formula, space group, theory, result, experimental value
Ti₂FeNiIr₂Ga₂, "P4̄m2, tetragonal", r²SCAN, Fe spin moment magnitude (with SOC) 1.92 μB; Ni spin moment magnitude (with SOC) 0.00 μB; net spin moment μS from a spin-orbit calculation 0.00 μB per formula unit, -
Li2Mg6Au, P-3m1, r²SCAN, ΔEf -0.22 eV per atom, -
Sn₂OF₅, "C2/m, monoclinic", r²SCAN, per-atom electron population of the occupied Sn(5s) states 0.9; Sn 5s-band center vs. VBM (occupied states) -5.05 eV; per-atom electron population of the occupied Sn(5p) states 0.7; Sn 5p-band center vs. VBM (occupied states) -5.03 eV; per-atom electron population of the occupied O(2p) states 5.0; O 2p-band center vs. VBM (occupied states) -3.30 eV, -
RbSmS2, R-3m, r²SCAN+rVV10, energy offset between the first and second valence bands 0.00 eV, -
Sc₃IrGaAl₂Ge₂, "Amm2, orthorhombic", r²SCAN, second-order elastic constant C44 69.9 GPa; second-order elastic constant C55 98.2 GPa; second-order elastic constant C66 99.2 GPa, -
B2 TmIn, -, r²SCAN, modulus of rigidity (G) 22.6 GPa; elastic modulus 60.6 GPa; Poisson ratio 0.34; density 9.35 g/cm3; B 64.1 GPa; universal anisotropic index 8.8, -
Sr₂Au₂AsP, "P6̄m2, hexagonal", r²SCAN, density of states at the Fermi energy including spin-orbit interaction 0.04 per eV per atom, -
tolbachite (CuCl₂), -, r²SCAN+U+rVV10, cell volume per atom 21.1 Å³/atom, volume = 21.92 Å³/atom (diffraction)
BaMo₂(PO₄)₃, "R3̄c, rhombohedral", r²SCAN+U, unscreened Drude plasma energy 0.41 eV; lowest plasmon energy ħω_pl 0.57 eV; optical transparency window width ΔE above the plasmon 0.00 eV; percentage of solar radiation absorbed by an opaque slab 92 %; daylight transmission at 10 nm thickness 96 %; average interband ε₂ between 800 and 2500 nm 0.99, -
Sc3PtO, Cmcm, r²SCAN, second-order elastic constant C44 54.1 GPa; second-order elastic constant C55 74.8 GPa; second-order elastic constant C66 72.4 GPa, -
SrCu₂GaF₈ (strontium copper gallium fluoride), "P1̄, triclinic", r²SCAN, cell volume per atom 13.3 Å³/atom, -
CsCeTe₂ (cesium cerium telluride), "P6₃/mmc, hexagonal", HSE06, calculated electronic band gap 2.28 eV, -
SrAg3Zn, P63/mmc, r²SCAN, ΔEf -0.14 eV per atom, -
CoTa₃(PO₄)₆, "P1, triclinic", r²SCAN+U, Vzz at the Co nucleus 21.6 ×10²¹ V/m²; EFG asymmetry parameter η at the Co site 0.15; magnitude of the Co quadrupole coupling constant 219 MHz; maximum cobalt nuclear quadrupole resonance (NQR) frequency 46.8 MHz, -
NiInTaSe₃ (nickel indium tantalum selenide), "P2₁/m, monoclinic", r²SCAN, per-atom electron population of the occupied Ni(3d) states 8.8; barycentre of the filled part of the Ni 3d band referenced to the Fermi energy -2.13 eV; per-atom electron population of the occupied In(5s) states 1.8; barycentre of the filled part of the In 5s band referenced to the Fermi energy -4.19 eV; per-atom electron population of the occupied In(5p) states 1.0; per-atom electron population of the occupied Ta(5d) states 3.9, -
intermetallic CoNi, "Pmmn, orthorhombic", r²SCAN, average Co Bader charge 0.13 e; average Ni Bader charge -0.13 e, -